Computed values

| compound | space group | system | method | remark | result | lab value |
|---|---|---|---|---|---|---|
| trigonal Ga₃AsSb₂ | #156 | (11-20) surface plane, thickness t = 6.3 Å | DFT-PBEsol | - | E_vac − E_CBM 4.74 eV | - |
| Zr12Co2AlInSb2 | P-6 | - | MACE-MPA-0 (machine-learned potential) | - | shear modulus (VRH average) 47.28 GPa; Young's modulus (Voigt–Reuss–Hill average) 123.7 GPa; maximum zone-centre vibrational frequency of the computational cell 253.0 cm⁻¹; energy relative to the composition-weighted average of Zr₆CoAlSb and Zr₆CoInSb in their P-62m forms 0.185 meV/atom | - |
| α-Al2O3 | R-3c | (0001) surface, 6.5 Å film | DFT-PBE | - | E_vac − E_CBM 1.93 eV | Al2O3 (amorphous): electron affinity 3 eV |
| monoclinic FeCoPtNi | #10 | - | r2SCAN+rVV10 | - | density of states within about 0.4 eV of the Fermi energy 0.681 states/eV per atom; near-EF spin polarization -56.42 %; largest on-site spin moment 3.125 μ_B | - |
| trigonal CrMo₃C₂N₂ | #164 | (11-20) surface plane, thickness t = 7.1 Å | DFT-PBEsol | doubtful | γ_surf 3.28 J/m^2 | - |
| orthorhombic K₂Au₈Sn₃Ge | #42 | - | DFT-PBE | doubtful: the cell and its end members may not have kept one structure | energy relative to the composition-weighted average of KAu₄Sn₂ and KAu₄Ge₂ in their I4/mcm forms 2.591 meV/atom | - |
| IrNi2Cu2Al5 | Cm | - | DFT-PBEsol | - | lattice parameter a 11.78 Å; lattice parameter b 4.054 Å; unit-cell edge length c 6.805 Å; calculated density 6.990 g/cc; average nearest-neighbor distance 2.444 Å; β angle of the conventional unit cell 123.3 deg | - |
| trigonal TiPbS₂Se₂ | #156 | vanadium dopant on a lead site, 1 out of 4 | MACE-MPA-0 (machine-learned potential) | doubtful: it includes the strain energy of another functional's geometry | ΔE_sub -2.89 eV | - |
| rhombohedral CdGeSe₂ | #160 | - | DFT-r2SCAN | doubtful: it includes the strain energy of another functional's geometry | enthalpy of formation -0.25 eV atom⁻¹ | - |
| Ba₂SnO₄ | - | (001)-oriented film, thickness ≈ 13 Å, Sr substituted for the outermost Ba | HSE06@PBE | - | theoretical band gap 4.15 eV | - |
| rhombohedral graphite (C) | #166 | free-standing 2D crystal, 2-layer | r2SCAN+rVV10 | doubtful | work function Φ 4.36 eV | C (P63/mmc): work function 4.8 eV (film, 7 layers, Kelvin probe force microscopy in ultra-high vacuum) |
| PdAu | R-3m | neutral Pd-on-Au antisite, 32-atom cell | DFT-PBEsol | - | average outward relaxation of the first-neighbor shell around the defect -0.016 Å; maximum change in position of a host atom 0.020 Å | - |
| CdZnSSe | P3m1 | Br substituting for Se, 1 in 9 | DFT-r2SCAN | - | lattice parameter a 4.055 Å; unit-cell edge length c 6.833 Å; mean dopant-site bond length (CN = 4) 2.777 Å; relative change in volume per atom 1.443 % | - |
| GaAlP2 | P-4m2 | - | GFN1-xTB (tight binding) | - | c44 47.46 GPa; isotropic Poisson ratio (VRH) 0.271; isotropic aggregate VP 6.299 km/s; vt (polycrystal) 3.531 km/s; θD from the mean sound velocity 418.1 K | - |
| trigonal SnPtS₂Se₂ | #156 | neutral selenium antisite on the platinum site, 24-site supercell, all Δμ = 0 relative to the elemental phases | PBE+D3(BJ) | - | E_f 1.64 eV | - |
| tetragonal BaSnF₄ | - | free-standing 2D crystal, 2-layer | PBE+D3(BJ) | - | me* 0.46 m₀ | - |
| cubic BN | #216 | (110) surface plane, thickness t = 5.1 Å | DFT-PBEsol | - | valence band maximum below the vacuum level 6.53 eV | - |
| tetragonal InAg₃ | #139 | - | DFT-PBE | - | cell volume per atom 19.0 Å^3/atom | InAg3 (Pm-3m): volume 17.79 Å³/atom (diffraction) |
| Bi₃SbSe₆ | - | free-standing 2D crystal | DFT-HSE06 | doubtful | valence band maximum below the vacuum level 6.14 eV | - |
| MgTe | Fm-3m | (001) surface, 9.0 Å film | DFT-r2SCAN | - | E_vac − E_CBM 4.20 eV | - |
| orthorhombic TiVSi₄ | #22 | (110) surface plane, thickness t = 8.1 Å | DFT-PBE | - | average nearest-neighbor distance 2.470 Å; vertical distance between the film's topmost and bottommost nuclei 7.104 Å; closest atom–atom distance 2.417 Å | - |
| monoclinic LuAlO₃ | #8 | neutral missing lutetium atom (7-fold site), 30-site supercell, all Δμ = 0 relative to the elemental phases | MACE-MPA-0 (machine-learned potential) | - | E_f 11.48 eV | - |
| tetragonal ordered Sn₀.₅Ge₀.₅O₂ | #88 | (001) surface plane, thickness t = 10.9 Å | HSE06@PBE | - | theoretical lowest direct bandgap 2.649 eV | - |
| rock-salt LaSb | - | (001) surface plane, thickness t = 13.1 Å | DFT-PBE | - | γ_surf 0.49 J/m^2 | - |
| tetragonal MgSn₃O₄ | #107 | - | vdW-DF-C09 | - | enthalpy of formation -1.67 eV atom⁻¹ | - |
| Sb₂SeTe₂ | - | free-standing 2D crystal, at an in-plane biaxial strain of +0.75% | DFT-HSE06 | doubtful | E_vac − E_CBM 4.66 eV | - |
| tetragonal Nb₂CrFe | #123 | (110) surface plane, thickness t = 4.3 Å | DFT-PBEsol | - | density of states within about 0.2 eV of the Fermi energy 1.286 states/eV per atom; near-EF spin polarization -23.30 %; largest on-site spin moment 1.218 μ_B | - |
| Al4As3PO16 | I-4 | - | MACE-MPA-0 (machine-learned potential) | - | c44 16.01 GPa; maximum zone-centre vibrational frequency of the computational cell 1098 cm⁻¹; energy relative to the composition-weighted average of AlAsO₄ and AlPO₄ in their I-4 forms 1.017 meV/atom; isotropic Poisson ratio (VRH) 0.170; isotropic aggregate VP 4.414 km/s; vt (polycrystal) 2.784 km/s | - |
| monoclinic ordered Ge₀.₂₅Si₀.₇₅ | #11 | (010) surface plane, 3.9 Å film with H-terminated surfaces | RPBE | - | E_vac − E_CBM 2.63 eV | - |
| cubic ordered Al₀.₇₅In₀.₂₅N | #221 | neutral oxygen at an interstitial site, cell size N_atoms = 32 | HSE06@PBE | - | theoretical largest gap near EF 3.671 eV; theoretical energy separation between the highest filled and lowest empty states 3.671 eV | - |
| tetragonal ordered Sc₀.₅Al₀.₅N | #123 | - | DFT (LDA) | - | cell volume per atom 9.7 Å^3/atom | - |
| hcp Ag | - | (0001) surface plane, thickness t = 9.6 Å | AM05 | - | work function Φ 4.49 eV | Ag (Fm-3m): work function 4.64 eV |